Computed values

| crystal | space group | case | method | remark | result | measured |
|---|---|---|---|---|---|---|
| kesterite SnZnCu<sub>2</sub>S<sub>4</sub> | - | Pd<sub>Cu</sub> (site 2 of 2), 1 in 8 | DFT-r2SCAN | - | unit cell dimension a 5.421 Å; unit cell dimension c 10.89 Å; average distance from the dopant site to its 4 nearest neighbors 2.393 Å; atomic volume change ΔΩ/Ω<sub>0</sub> 0.868 % | - |
| B<sub>6</sub>As<sub>5</sub>Sb | Pm, no. 6 | Al<sub>B</sub> (site 6 of 6), 1 in 24 | DFT-r2SCAN | - | unit cell dimension a 6.013 Å; b-axis lattice constant 3.467 Å; unit cell dimension c 8.494 Å; average distance from the dopant site to its 4 nearest neighbors 2.330 Å; atomic volume change ΔΩ/Ω<sub>0</sub> 2.485 % | - |
| SnCdCuAgSe<sub>4</sub> | C2, no. 5 | - | DFT-PBEsol | - | unit cell dimension a 8.401 Å; b-axis lattice constant 11.60 Å; unit cell dimension c 5.942 Å; density ρ 5.824 g/cm³; mean nearest-neighbour distance 2.469 Å; average nearest-neighbor distance around Sn (CN = 4) 2.587 Å | - |
| SiGe | P21/m | Ga substituting for Si (next to 1 Ge and 3 Si), 1 in 16 | DFT-r2SCAN | - | unit cell dimension a 5.550 Å; b-axis lattice constant 3.933 Å; unit cell dimension c 7.851 Å; average distance from the dopant site to its 4 nearest neighbors 2.404 Å; atomic volume change ΔΩ/Ω<sub>0</sub> 0.417 % | - |
| Co7Ni2AgCu2 | Cm | - | DFT-PBEsol | - | unit cell dimension a 12.76 Å; b-axis lattice constant 3.513 Å; unit cell dimension c 7.168 Å | - |
| GdRbTe<sub>4</sub> | P4/nbm, no. 125 | - | DFT-PBEsol | - | unit cell dimension a 6.753 Å; unit cell dimension c 9.097 Å | a = 6.859, c = 9.001 Å (diffraction) |
| In<sub>2</sub>CuAu<sub>9</sub> | P4/mmm, no. 123 | - | DFT-r2SCAN | - | unit cell dimension a 4.180 Å; unit cell dimension c 12.12 Å | - |
| FrRb2Au3Bi2 | R-3m | - | DFT-r2SCAN | - | unit cell dimension a 6.671 Å; unit cell dimension c 22.50 Å | - |
| kusachiite (CuBi<sub>2</sub>O<sub>4</sub>) | - | Sb<sub>Bi</sub>, 1 in 8 | DFT-r2SCAN | not the ground state | unit cell dimension a 8.522 Å; unit cell dimension c 5.788 Å; average distance from the dopant site to its 4 nearest neighbors 2.118 Å; atomic volume change ΔΩ/Ω<sub>0</sub> -0.447 % | - |
| B2 CoSc | - | - | DFT-r2SCAN | - | unit cell dimension a 3.132 Å | a = 3.143 Å (CsCl type) |
| NiScC<sub>2</sub> | - | (100) film, about 8 Å thick | DFT-PBEsol | - | unit cell dimension a 3.329 Å; b-axis lattice constant 7.191 Å; mean nearest-neighbour distance 1.731 Å; thickness between the outermost atoms 6.696 Å | - |
| Al<sub>5</sub>Ru<sub>6</sub>Ti | C2/m, no. 12 | - | DFT-r2SCAN | - | unit cell dimension a 4.242 Å; b-axis lattice constant 12.70 Å; unit cell dimension c 5.998 Å | - |